{"compound": "Mn2Co2Ni2SnGe", "space_group": "P-4m2", "system": "(112) surface", "method": "r²SCAN", "energy of carbon adsorption with the regularized-restored SCAN (r²SCAN) functional [eV]": 1.98, "energy of oxygen adsorption with the regularized-restored SCAN (r²SCAN) functional [eV]": -0.59, "E_ads(C) − E_ads(O) (r2SCAN) [eV]": 2.56}
{"compound": "K₂B₃C₂N", "space_group": "C2", "method": "r2SCAN+rVV10", "net spin moment [μ_B/atom]": 0.00}
{"compound": "Ca2Ga2O5", "space_group": "Ima2", "system": "(101) surface", "method": "r²SCAN", "remark": "may be polar", "surface energy [J/m^2]": 1.54}
{"compound": "potassium niobium oxide KNbO₂", "space_group": "P6₃/mmc", "system": "face: (0 0 1)", "method": "r2SCAN+rVV10", "area fraction of {0001} facets in the Wulff shape [%]": 45}
{"compound": "gallium aluminum nitride GaAlN₂", "space_group": "F4̄3m", "system": "point defect C_N", "method": "the study of a defect (r2SCAN, against HSE06's band edges)", "defect formation energy (DFE) with EF at the center of the band gap, under defect-favoring growth conditions [eV]": 2.14}
{"compound": "TaO₅As", "space_group": "P4/n", "system": "neutral point defect Va_O", "method": "HSE", "vacancy-induced change in total magnetic moment [Bohr magnetons]": 0.00}
{"compound": "tetragonal Fe₃B", "space_group": "I4̄", "system": "(100) face", "method": "r²SCAN", "vacuum work function [eV]": 4.26}
{"compound": "Zr-Au-Al compound Zr₆AuAl₂", "space_group": "P6̄2m", "method": "r2SCAN+rVV10", "incompressibility [GPa]": 115}
{"compound": "CsPd2Te3", "space_group": "R-3m", "method": "r2SCAN+rVV10", "incompressibility [GPa]": 25}
{"compound": "Th₂Te₃F₂", "space_group": "R3m", "method": "r²SCAN", "net spin moment [μ_B/atom]": 0.00}
{"compound": "Zn₄CuBa₄Cs₂Ge₄Si₂₅", "space_group": "I4̄", "system": "(112) face", "method": "r²SCAN", "surface energy [J/m^2]": 0.90}
{"compound": "CuGeP₁₄", "space_group": "P1̄", "method": "r²SCAN", "ΔHf [eV/atom]": -0.03}
{"compound": "indium aluminum arsenide InAlAs₂", "space_group": "R3m", "method": "r2SCAN+rVV10", "shear modulus μ [GPa]": 35, "Young's modulus [GPa]": 90}
{"compound": "Pd-Au-Cd compound Pd₂AuCd", "space_group": "P4/mmm", "method": "r²SCAN", "ρ [g/cc]": 13.11, "formation energy with respect to competing phases [meV per atom]": -13, "cohesive energy Ec [eV/atom]": 3.52, "Fermi-level density of states [per eV per atom]": 0.23}
{"compound": "Tm8Ru3Pt21", "space_group": "Fm-3m", "method": "r²SCAN", "remark": "4f moments left out; the magnetic order is undecided", "net spin moment [μ_B/atom]": 0.04}
{"compound": "cobalt aluminum silicide Co₄Al₅Si", "space_group": "P3m1", "method": "r²SCAN", "ρ [g/cc]": 5.08, "formation energy with respect to competing phases [meV per atom]": 96, "cohesive energy Ec [eV/atom]": 4.54, "Fermi-level density of states [per eV per atom]": 0.67}
{"compound": "ZnTi₃C₂ MAX phase", "system": "(0001) face", "method": "r²SCAN", "surface energy [J/m^2]": 1.77}
{"compound": "nickel zirconium telluride NiZr₂Te₄", "space_group": "C2/m", "system": "treated as non-magnetic", "method": "r²SCAN", "V/N [Å3/atom]": 26.4}
{"compound": "K3W4O12", "space_group": "Im-3m", "method": "r²SCAN", "ρ [g/cc]": 7.36, "formation energy with respect to competing phases [meV per atom]": 10, "cohesive energy Ec [eV/atom]": 5.95, "Fermi-level density of states [per eV per atom]": 0.18}
{"compound": "CuTiRuO6", "space_group": "Cmmm", "method": "r²SCAN", "net spin moment [μ_B/atom]": 0.00}
{"compound": "BaSr2GeI2", "space_group": "C2/m", "method": "HSE", "computed energy band gap [eV]": 0.84}
{"compound": "potassium mercury iodide KHg₂I", "space_group": "Cmcm", "method": "HSE06 with spin-orbit coupling", "difference between the direct and fundamental band gaps (HSE06+SOC) [eV]": 1.06, "SOC-induced band gap narrowing (HSE06) [eV]": 0.10}
{"compound": "Li2CdSiS4", "space_group": "I-42m", "method": "HSE", "computed smallest direct gap [eV]": 2.48, "bandgap calculated with spin–orbit coupling (SOC) [eV]": 2.43, "experiment": "Li2CdSiS4 (Pmn21): band gap 3.76 eV; Li2CdSiS4 (orthorhombic, Pmn21): band gap 3.76 eV"}
{"compound": "Ga₂ZnGeN₄", "space_group": "I4̄2m", "system": "point defect Mg_Ga", "method": "r2SCAN, against HSE06's band edges", "depth of the impurity acceptor level above the top of the valence band [eV]": 0.38, "deepest defect transition level, from the nearer of the VBM and CBM [eV]": 0.38}
{"compound": "Al₃AsTe₃", "space_group": "C222₁", "method": "HSE", "computed energy band gap [eV]": 1.72}
{"compound": "MgSiP₂", "space_group": "Pna2₁", "method": "HSE", "computed smallest direct gap [eV]": 2.65, "experiment": "MgSiP2 (I-42d): band gap 2.2 eV"}
{"compound": "InZnSbTe", "space_group": "Pmn2₁", "method": "HSE", "position of the strongest Raman peak above 50 cm⁻¹ (HSE06) [cm^-1]": 107, "absolute Raman efficiency of the dominant line above 50 cm⁻¹ at the HSE06 level [10⁻⁹ per cm and steradian]": 3782.0, "HSE06 differential Raman cross section per unit volume summed over all non-LO lines above 50 cm⁻¹ [10⁻⁹ per cm and steradian]": 6567.0, "area of the dominant Raman line normalised to that of the whole spectrum, from the HSE06 hybrid functional [%]": 58, "ω_max(Γ) in HSE06 without LO-TO splitting [cm^-1]": 198}
{"compound": "Re3Ir11Al16", "space_group": "Cmmm", "method": "r²SCAN", "ΔHf [eV/atom]": -0.84}
{"compound": "Zr₂GeSiSe₂", "space_group": "P4̄m2", "method": "GGA-PBEsol", "shear modulus μ [GPa]": 81, "Young's modulus [GPa]": 199}
{"compound": "Sc3ZrTiN5", "space_group": "I4mm", "system": "(110) surface", "method": "GGA-PBEsol", "surface energy [J/m^2]": 1.40}
{"compound": "cadmium indium bromide CdInBr₃", "space_group": "Pnma", "method": "HSE", "computed energy band gap [eV]": 1.84}
{"compound": "magnesium zinc titanium sulfide Mg₁₁Zn₄TiS₁₆", "space_group": "P1", "system": "(11̄2) face", "method": "r²SCAN", "surface energy [J/m^2]": 0.60}